First-principles data

Formula; Symmetry; System; experiment; Method; Result
LiLa₂SbO₆; P2₁/c, monoclinic; -; volume 12.81 Å³/atom (diffraction); HSE06; mean atomic volume 12.9 A^3/atom
Na₂FeTeO₆; P1, triclinic; -; -; r2SCAN+U; ΔH_f -1.56 eV per atom
Ca₂AlAsS₂; R3m, rhombohedral; -; -; r2SCAN; "mass per unit volume 2.94 g/cm^3; formation energy with respect to competing phases 51 meV/atom; atomization energy per atom 4.55 eV per atom"
CaTa₂O₆ (calcium metatantalate); P-31m, trigonal; without spin polarization; -; PBE; "mass per unit volume 6.71 g/cm^3; atomization energy per atom 7.09 eV per atom"
ZnFeBTe₄O₁₂; I2₁2₁2₁, orthorhombic; -; -; r2SCAN+U; calculated bandgap energy 2.93 eV
CsLuHfO₄; P2/c, monoclinic; -; -; r2SCAN; "mass per unit volume 6.80 g/cm^3; formation energy with respect to competing phases 35 meV/atom; atomization energy per atom 6.57 eV per atom"
Ca₂Mn₅In₃; I4/mmm, tetragonal; -; -; r2SCAN; "mass per unit volume 5.23 g/cm^3; atomization energy per atom 2.94 eV per atom; DOS at the Fermi level 0.391 per eV per atom"
elpasolite Cs₂AgScBr₆; -; -; -; r2SCAN+rVV10; mean atomic volume 32.5 A^3/atom